{"formula": "Rb3Hg4Bi2", "sg": "#12", "xc": "r2SCAN+rVV10", "crystallographic density D_x [g/cm^3]": 7.46, "signed distance to the hull of all other phases (positive above) [meV/atom]": -9, "E_coh [eV/atom]": 1.53, "density of states at the Fermi level [per eV per atom]": 0.10}
{"formula": "MgMo3S4", "sg": "#2", "xc": "HSE06, with r2SCAN's spin-orbit correction", "calculated band-gap energy (E_g) in the PV cell [eV]": 1.86}
{"formula": "Y3Pd4As4", "sg": "#71", "xc": "r²SCAN", "crystallographic density D_x [g/cm^3]": 7.97, "signed distance to the hull of all other phases (positive above) [meV/atom]": 34, "E_coh [eV/atom]": 4.78, "density of states at the Fermi level [per eV per atom]": 0.28}
{"formula": "Sr3Fe2O5Br2", "sg": "#139", "case": "transition: Néel", "xc": "HSE06 fit to orders, Monte Carlo", "antiferromagnetic ordering temperature T_N by HSE06 total-energy mapping [K]": 442, "lab value": "Néel temperature = 540 K (roughly, from the magnetic susceptibility, on a polycrystal)"}
{"formula": "CdGa4Sb4Se", "sg": "#31", "xc": "r2SCAN+rVV10", "calculated lowest direct bandgap [eV]": 0.43}
{"formula": "CaPt4Si2", "sg": "#136", "xc": "r²SCAN", "average volume per atom [Å^3/atom]": 16}
{"formula": "orthorhombic antimony trisulfide", "xc": "HSE06", "calculated lowest direct bandgap [eV]": 1.96, "lab value": "smallest direct gap = 1.72 eV (single crystal, optical absorption)"}
{"formula": "Ti4MoCo", "sg": "#156", "xc": "r²SCAN", "maximum local magnetic moment [Bohr magnetons]": 1.17, "saturation magnetic polarisation J_s [T]": 0.26, "unsigned degree of spin polarisation at E_F [%]": 35}